DFT results

Crystal, Space group, Functional, Result, observed
Fe2CuLi3O6, C2/m, HSE06, magnitude of the largest Fe magnetic moment within atomic spheres 4.03 μB; magnitude of the largest Cu magnetic moment within atomic spheres 1.06 μB; magnitude of the largest O magnetic moment within atomic spheres 0.41 μB, -
GaCu2SrS4, I-42m, HSE06, magnitude of the largest Cu magnetic moment within atomic spheres 0.22 μB, -
CoCaP2O7, P21/c, HSE06, magnitude of the largest Co magnetic moment within atomic spheres 2.60 μB, -
Ni2AgF6, P-1, HSE06, magnitude of the largest Ni magnetic moment within atomic spheres 1.74 μB; magnitude of the largest Ag magnetic moment within atomic spheres 0.63 μB; magnitude of the largest F magnetic moment within atomic spheres 0.15 μB, -
CaV2P3O12, C2, HSE06, magnitude of the largest V magnetic moment within atomic spheres 1.53 μB, -
RhRbF5, Imma, HSE06, magnitude of the largest Rh magnetic moment within atomic spheres 0.59 μB, -
SnIn2MnO6, R3, HSE06, magnitude of the largest Mn magnetic moment within atomic spheres 4.21 μB, -
IrRbHCl6, Pm, HSE06, magnitude of the largest Ir magnetic moment within atomic spheres 0.56 μB, -
UK3Ge2O8, P-3m1, HSE06, magnitude of the largest U magnetic moment within atomic spheres 0.88 μB, -
K2Fe3(P2O7)2·2H2O, P21/c, HSE06, magnitude of the largest Fe magnetic moment within atomic spheres 3.52 μB, -
monoclinic WO2, P21/c, HSE06, magnitude of the largest W magnetic moment within atomic spheres 0.42 μB, -
NiPtCl6, P-31c, HSE06, magnitude of the largest Ni magnetic moment within atomic spheres 1.69 μB, -
Pt2K3O4, Cmcm, HSE06, magnitude of the largest Pt magnetic moment within atomic spheres 0.30 μB; magnitude of the largest O magnetic moment within atomic spheres 0.11 μB, -
BiBa4Te3, Pm-3m, HSE06, magnitude of the largest Bi magnetic moment within atomic spheres 0.52 μB, -
SnSr4SbO, Cmcm, HSE06, magnitude of the largest Sn magnetic moment within atomic spheres 0.28 μB, -
CoSO4, Pmn21, HSE06, magnitude of the largest Co magnetic moment within atomic spheres 2.64 μB, "CoSO4 (β, Pnma): ordered moment 3.2 μB (powder, for Co, non-collinear antiferromagnetic state, low temperature, neutron diffraction)"
VNiRb2S4, Fddd, HSE06, magnitude of the largest Ni magnetic moment within atomic spheres 0.93 μB; magnitude of the largest V magnetic moment within atomic spheres 0.17 μB, -
TaMgCa2O6, P21/c, HSE06, magnitude of the largest O magnetic moment within atomic spheres 0.24 μB, -
CrCs3F7, Pbam, HSE06, magnitude of the largest Cr magnetic moment within atomic spheres 1.64 μB, -
Ba3MnHf2O9, P-3m1, HSE06, magnitude of the largest Mn magnetic moment within atomic spheres 2.69 μB, -
PtNiTlO4, Imma, HSE06, magnitude of the largest Ni magnetic moment within atomic spheres 1.70 μB; magnitude of the largest Tl magnetic moment within atomic spheres 0.10 μB, -
NiF3, R-3, HSE06, magnitude of the largest Ni magnetic moment within atomic spheres 1.73 μB, -
Cu7SrF12, Im-3, HSE06, magnitude of the largest Cu magnetic moment within atomic spheres 0.60 μB, -
CaFeO3, P21/c, HSE06, magnitude of the largest Fe magnetic moment within atomic spheres 3.74 μB, "ordered moment 3.5 μB (for Fe, the larger of two sites' moments, by neutron diffraction)"
Mn3O4, C2/m, HSE06, magnitude of the largest Mn magnetic moment within atomic spheres 4.03 μB; magnitude of the largest O magnetic moment within atomic spheres 0.13 μB, "Mn3O4 (I41/amd): ordered moment 4.2 μB (give or take 0.1, for Mn²⁺ on the tetrahedral site, the largest, at 10 K, by neutron diffraction, on a powder of the natural mineral)"
AuSr2F6, Cmce, HSE06, magnitude of the largest Au magnetic moment within atomic spheres 0.61 μB, -
RhCrSbO6, P42nm, HSE06, magnitude of the largest Cr magnetic moment within atomic spheres 2.39 μB; magnitude of the largest Rh magnetic moment within atomic spheres 0.51 μB, -
Sr8Rh3NbO16, I-42m, HSE06, magnitude of the largest Rh magnetic moment within atomic spheres 0.56 μB; magnitude of the largest O magnetic moment within atomic spheres 0.10 μB, -
MnH2Cl6, C2/c, HSE06, magnitude of the largest Mn magnetic moment within atomic spheres 3.05 μB, -
Ni2GdO4, Fd-3m, HSE06, magnitude of the largest Gd magnetic moment within atomic spheres 6.82 μB; magnitude of the largest Ni magnetic moment within atomic spheres 1.50 μB, -
Cu8Fe2O21P4, C2, HSE06, magnitude of the largest Fe magnetic moment within atomic spheres 4.04 μB; magnitude of the largest Cu magnetic moment within atomic spheres 0.77 μB; magnitude of the largest O magnetic moment within atomic spheres 0.13 μB, -
LiCo(PO4)F, P-1, HSE06, magnitude of the largest Co magnetic moment within atomic spheres 3.15 μB; magnitude of the largest O magnetic moment within atomic spheres 0.13 μB, -